BaGe4O9 (P321), +0.8% biaxial strain in the (11-20) plane; rigid-ion Morse (force field); volume 14 Å³/atom; vs measured: unstrained BaGe4O9 (P3): volume = 13.17 Å³/atom (diffraction)
HfZr3Si8 (Cm), Imm2 order; r²SCAN; volume 17 Å³/atom
NiCo3Ge3Si (R3), -0.8% biaxial strain in the (10-10) plane; PET-MAD-S 1.6 (machine-learned potential); volume 12 Å³/atom
Sc2O2Se (P-3m1); SevenNet-l3i5 (machine-learned potential); volume 15 Å³/atom
RhCo₂Ni₂Al₅ (P4/mmm); optB88-vdW; volume 12 Å³/atom
In₆P₃NSb₂ (P3m1); GGA-PBEsol; volume 26 Å³/atom
Ta₂Ir₅Co (Amm2), (001) plane strained biaxially by -0.5%; PET-OMat-S (machine-learned potential); volume 15 Å³/atom
Ti₂MnIr₂PdSn₂ (P-4m2); r²SCAN; volume 16 Å³/atom
Co₆PtPd (Cm); r²SCAN; volume 12 Å³/atom
Al₃B₄N₇ (R3m), -0.5% axial strain in the [11-20] direction; r²SCAN; volume 8 Å³/atom
Pb₃Si₁₃ (R3m); GGA-PBEsol; volume 23 Å³/atom
HfMo₂Si₂C₅ (P3m1); r²SCAN; volume 12 Å³/atom
C₂₃H₂₅NO₄ (P-1), at 2 gigapascals; PET-MAD-S 1.6+D3(BJ) (machine-learned potential); volume 8 Å³/atom; vs measured: C23H25NO4 (P-1) at ambient pressure: volume = 9.66 Å³/atom (173 K, diffraction)
FePt3Ni4 (Immm); EAM (force field); volume 12 Å³/atom
PdO2F2 (P-1), at 1 GPa; DFT-LDA; volume 11 Å³/atom
cubic WO₃; MS0; volume 14 Å³/atom; vs measured: WO3 (P21/c): volume = 13.22 Å³/atom (diffraction)
UGeSe (I4/mmm), +1% uniaxial strain along [001]; GGA-PBEsol; volume 21 Å³/atom; vs measured: unstrained UGeSe (I4/mmm): volume = 21.87 Å³/atom (diffraction)
ScBiS₃ (R3c), (0001) plane strained biaxially by -1%; GGA-PBEsol; volume 23 Å³/atom
TiCoSi (P-62m); GGA-PBEsol; volume 13 Å³/atom
ordered YAs₀.₂₅Sb₀.₇₅ (Cmmm); GGA-PBEsol; volume 27 Å³/atom
TiNBr (R-3m), (0001) plane strained biaxially by +0.75%; DFT-LDA; volume 16 Å³/atom; vs measured: unstrained TiNBr (Pmmn): volume = 18.26 Å³/atom (diffraction)
C₆H₂₂F₄N₂Sn (P-1); rVV10; volume 8 Å³/atom
CrRhAu (P4/nmm); r²SCAN (remark: not the ground state; doubtful); volume 14 Å³/atom
KNbSe2 (P63/mmc); HSE; volume 23 Å³/atom; vs measured: volume = 22.34 Å³/atom (diffraction)